When BeZn3S4 in R3m (+2.4% uniaxial strain along [1-100], other dimensions held) is calculated with PBE0, the computed bandgap energy is 4.36 eV. We ran r2SCAN on CdSbP in No. 5 and found that its lowest optical-branch frequency at the BZ center (negative for an imaginary mode) is 49.19 cm-1, its direction-averaged lattice contribution to the thermal conductivity at 300 K is 2.637 W/(m K) and its mean κ$_{lat}$ of the monoisotopic crystal at T = 300 K is 2.655 W/(m K). When Sr$_2$SnPbSi in No. 6 ((010) in-plane biaxial strain of +1.2%) is calculated with HSE06 (remark: without LO-TO splitting), the highest-frequency Γ mode without LO–TO splitting is 281 cm-1. We ran LAK on Nb$_3$Pd in No. 223 (same cell size and shape as V$_3$Pd) and found that its electronic DOS in a window of about ±0.2 eV centered on the Fermi energy is 0.887 states/eV per atom. When Ca$_6$GeO$_8$ in No. 225 is calculated with r²SCAN+D3(BJ)-ATM, the directionally averaged hole effective mass (harmonic mean) is 1.482 m₀. When MgInGaO$_4$ in No. 160 ((0001) in-plane biaxial strain of -2%) is calculated with HSE06, the computed lowest direct band-gap energy E$_{dir}$ is 3.996 eV. We ran r2SCAN on Y2Ti2SiGe in Imma and found that its volume is 20.8 Å3/atom. When Be2Zn4Se2TeS3 in Cm is calculated with PET-OMat-S (machine-learned potential), the bulk modulus B$_0$ is 64 GPa. When Sc$_3$In$_2$GaN$_6$ in No. 156 is calculated with vdW-DF-C09 (remark: doubtful: it includes the strain energy of another functional's geometry), the formation energy per atom is -1.20 eV per atom. We ran PBEsol on Ta$_2$WRu in No. 225 and found that its lowest optical-branch frequency at the BZ center (negative for an imaginary mode) is 165.0 cm-1. When La4S2TeSeH4 in C2/m (-1.5% biaxial strain in the (010) plane) is calculated with r2SCAN, the static dielectric constant is 14.8. In experiments on BaSn2S3 (P21/m), the volume is 26.70 Å³/atom (diffraction). We ran HSE06 on BaSn2S3 in I4/mmm and found that its volume is 27.8 Å3/atom. When Nb4V2CuAu3 in Amm2 is calculated with PBEsol (remark: doubtful: it relaxed to a cell whose proportions differ from the given one's by over 8%), the electronic DOS in a window of about ±0.4 eV centered on the Fermi energy is 0.710 states/eV per atom, the G$_{VRH}$ is 52.59 GPa, the Hill-averaged Young's modulus is 144.8 GPa, the mixing energy relative to Nb$_2$VAu$_2$ and Nb$_2$VCu$_2$ in the I4/mmm structure is 1.307 meV per atom, the VRH Poisson's ratio is 0.377 and the aggregate compressional wave velocity V$_P$ is 4.749 km s⁻¹. We ran HISS on MoFe3Si2 in P4/mmm (+1.6% uniaxial strain along [001]) and found that its electronic DOS in a window of about ±0.2 eV centered on the Fermi energy is 0.251 states/eV per atom. When SiTeH$_2$ in No. 8 is calculated with rVV10 (remark: doubtful), the c-axis lattice parameter is 7.479 Å. We ran SevenNet-l3i5+D3(BJ) (machine-learned potential) on Li$_2$TlPO$_4$ in No. 121 (remark: without LO-TO splitting) and found that its highest-frequency Γ mode without LO–TO splitting is 931 cm-1. When Ge$_3$As$_4$ in No. 215 (same cell size and shape as Sn$_3$As$_4$) is calculated with r2SCAN, the mean distance to the closest neighbouring atom is 2.589 Å and the mean Ge-site bond distance (CN = 4) is 2.589 Å. We ran LDA on Al$_3$N$_2$As in No. 186 and found that its volume is 13.5 Å3/atom. When Ca$_2$Zn$_3$S$_4$Se in No. 119 is calculated with HSE06, the formation energy per atom is -1.31 eV per atom. When MnIr2Al in Fm-3m (on the lattice of MnCo2Al) is calculated with LDA, the computed bandgap energy is 0.00 eV. We ran PBEsol on TiNiCuAl in No. 216 and found that its formation energy per atom is -0.50 eV per atom. We ran TM on Ge$_3$S$_2$Se$_4$ in No. 164 and found that its electronic DOS in a window of about ±0.2 eV centered on the Fermi energy is 0.111 states/eV per atom. In the lab, CuInS2 (I-42d) shows a volume of 21.20 Å³/atom (diffraction). We ran r²SCAN+D3(BJ)-ATM on CuAu-ordered copper indium disulfide and found that its volume is 21.0 Å3/atom. When RuTiAl in No. 107 is calculated with AM05, the electronic DOS in a window of about ±0.2 eV centered on the Fermi energy is 1.120 states/eV per atom, the Fermi velocity averaged over the Fermi surface is 1.774 10⁵ m/s, the spin polarization near the Fermi level is -2.94 % and the largest local spin magnetic moment μ$_{spin}$ is 0.333 μ_B.